Computed values

Q: What does DFT-PBEsol give for GaIn₂N₃ in P3m1?
A: The Hill shear modulus is 61.25 GPa, the Young's modulus (Voigt–Reuss–Hill average) is 161.3 GPa, the elastic stiffness c11 is 240.9 GPa, the elastic stiffness c12 is 100.1 GPa, the elastic stiffness c13 is 87.08 GPa and the elastic stiffness c33 is 291.2 GPa.

Q: What does DFT-PBE give for GaScN₂ in P4/mmm (external pressure of 6 GPa)?
A: The Hill shear modulus is 143.2 GPa, the Young's modulus (Voigt–Reuss–Hill average) is 351.9 GPa, the elastic stiffness c11 is 436.1 GPa, the elastic stiffness c12 is 80.51 GPa, the elastic stiffness c13 is 138.4 GPa and the elastic stiffness c33 is 357.7 GPa.

Q: What does MACE-MPA-0 (machine-learned potential) give for MnTiAsBi in P3m1?
A: The Hill shear modulus is 41.89 GPa, the Young's modulus (Voigt–Reuss–Hill average) is 104.3 GPa, the elastic stiffness c11 is 113.8 GPa, the elastic stiffness c12 is 39.83 GPa, the elastic stiffness c13 is 53.88 GPa and the elastic stiffness c33 is 91.15 GPa.

Task: estimate the SevenNet-0+D3(BJ) (machine-learned potential) result for H₁₂CuPbN₂O₆ in P1̄.
Answer: Hill shear modulus 13.35 GPa, Young's modulus (Voigt–Reuss–Hill average) 35.70 GPa and polycrystalline Poisson's ratio ν (Hill average) 0.337

Task: estimate the GFN1-xTB (tight binding) result for CdPb₃Te₄ in Imma.
Answer: Hill shear modulus 34.98 GPa, Young's modulus (Voigt–Reuss–Hill average) 91.32 GPa, highest zone-center phonon frequency of the computed cell 147.1 1/cm, total-energy difference E − E(ordered P4/mmm) -5.831 meV atom⁻¹, polycrystalline Poisson's ratio ν (Hill average) 0.305 and polycrystalline longitudinal sound velocity 3.800 km s⁻¹

Q: What does PBE+D3(BJ) give for ScBiSTe₂ in R3m?
A: The Hill shear modulus is 28.11 GPa, the Young's modulus (Voigt–Reuss–Hill average) is 69.77 GPa, the elastic stiffness c11 is 87.05 GPa, the elastic stiffness c12 is 23.66 GPa and the elastic stiffness c13 is 28.34 GPa.

Task: estimate the DFT-PBEsol result for NaCl-type LaP.
Answer: Hill shear modulus 46.58 GPa, Young's modulus (Voigt–Reuss–Hill average) 116.5 GPa, elastic stiffness c11 181.3 GPa, elastic stiffness c12 26.38 GPa, elastic stiffness c44 32.72 GPa and polycrystalline Poisson's ratio ν (Hill average) 0.251

Q: What does SevenNet-0 (machine-learned potential) give for Al₅As₃Sb₂ in Imm2?
A: The Hill shear modulus is 24.50 GPa and the Young's modulus (Voigt–Reuss–Hill average) is 64.53 GPa.

Q: What does revPBE+D3(BJ) give for Bi₂Te₃ in R3̄m?
A: The Hill shear modulus is 26.86 GPa, the Young's modulus (Voigt–Reuss–Hill average) is 66.25 GPa, the elastic stiffness c11 is 83.83 GPa, the elastic stiffness c12 is 18.94 GPa, the elastic stiffness c13 is 29.20 GPa and the elastic stiffness c33 is 54.12 GPa.
Measurements on Bi2Te3 (R-3m) find a shear modulus of 18 GPa (polycrystal, 300 K, resonant ultrasound), a Young's modulus of 32.4 GPa (single crystal, bulk, nanoindentation), a C11 of 68.5 GPa (280 K, ultrasound), a C12 of 21.8 GPa (280 K, ultrasound), a C13 of 27 GPa (280 K, ultrasound) and a C33 of 47.68 GPa (single crystal, 300 K).

Task: estimate the DFT-PBEsol result for wurtzite InP in P6₃mc.
Answer: Hill shear modulus 31.82 GPa, Young's modulus (Voigt–Reuss–Hill average) 82.40 GPa, elastic stiffness c11 113.0 GPa, elastic stiffness c12 49.29 GPa and elastic stiffness c13 36.89 GPa
Measurements on InP (F-43m) find a shear modulus of 34.3 GPa (isotropic average of measured elastic constants) and a Young's modulus of 86 GPa.

Task: estimate the GFN1-xTB (tight binding) result for B₄N₃P in P6̄m2 (remark: doubtful: it relaxed to a cell whose proportions differ from the given one's by over 8%).
Answer: Hill shear modulus 39.61 GPa, Young's modulus (Voigt–Reuss–Hill average) 106.7 GPa, elastic stiffness c11 567.6 GPa, elastic stiffness c12 365.0 GPa, elastic stiffness c13 7.59 GPa and elastic stiffness c33 20.24 GPa

Task: estimate the MACE-MPA-0 (machine-learned potential) result for NbTaC₂ in Imma.
Answer: Hill shear modulus 198.8 GPa, Young's modulus (Voigt–Reuss–Hill average) 503.9 GPa, highest zone-center phonon frequency of the computed cell 678.0 1/cm and total-energy difference E − E(ordered P4/mmm) -0.863 meV atom⁻¹

Task: estimate the MACE-MPA-0 (machine-learned potential) result for VSi4C5 in Imm2.
Answer: Hill shear modulus 103.3 GPa and Young's modulus (Voigt–Reuss–Hill average) 263.3 GPa

Task: estimate the DFT-PBEsol result for Ga₄PAs₃ in Pmm2.
Answer: Hill shear modulus 45.71 GPa, Young's modulus (Voigt–Reuss–Hill average) 113.5 GPa, polycrystalline Poisson's ratio ν (Hill average) 0.242, Vickers hardness (empirical model) 6.903 GPa and polycrystalline longitudinal sound velocity 5.159 km s⁻¹

Task: estimate the MEAM (force field) result for Ni₈CoFe₃ in P2/m.
Answer: Hill shear modulus 93.18 GPa and Young's modulus (Voigt–Reuss–Hill average) 240.2 GPa

Q: What does DFT-PBEsol give for rhombohedral Sb in R-3m?
A: The Hill shear modulus is 29.29 GPa, the Young's modulus (Voigt–Reuss–Hill average) is 72.07 GPa, the polycrystalline Poisson's ratio ν (Hill average) is 0.231, the polycrystalline longitudinal sound velocity is 3.514 km s⁻¹, the aggregate shear-wave velocity VS is 2.080 km s⁻¹ and the Debye characteristic temperature from elastic data is 221.1 K.
Experimentally, it has a shear modulus of 19.8 GPa, a Young's modulus of 77.9 GPa (298 K), a Poisson's ratio of 0.33 (293 K), a longitudinal speed of sound of 3.4 km/s, a transverse speed of sound of 1800 m/s (295 K) and a Debye temperature of 200 K (0 to 300 K, approximate value).